Q: What does PET-OMat-S (machine-learned potential) give for kesterite Cu2ZnSnSe4 (under uniaxial strain of -3% in the [100] direction)?
A: The mean atomic volume is 23.7 A^3/atom.
As measured, unstrained Cu2ZnSnSe4 (I-42m) has a volume of 22.93 Å³/atom (diffraction).

Q: What does rSCAN give for the iron iridium arsenide FeIrAs (space group P-62m) (remark: doubtful)?
A: The mean atomic volume is 14.7 A^3/atom.

Task: estimate the SevenNet-0 (machine-learned potential) result for Bi4GeSe3 (space group P2/c) (remark: doubtful: it relaxed to a cell whose proportions differ from the given one's by over 8%).
Answer: polycrystalline shear modulus in the Voigt-Reuss-Hill approximation 10.97 GPa, aggregate Young's modulus Y (VRH) 30.72 GPa, νH 0.400, longitudinal wave velocity of the polycrystalline aggregate 2.831 km/s, transverse elastic wave velocity in the polycrystal 1.154 km/s and Debye characteristic temperature from elastic data 126.8 K

Q: What does PBEsol give for ZrV2C (space group Cmcm) (on the lattice of TaV2C)?
A: The calculated band gap Eg is 0.00 eV.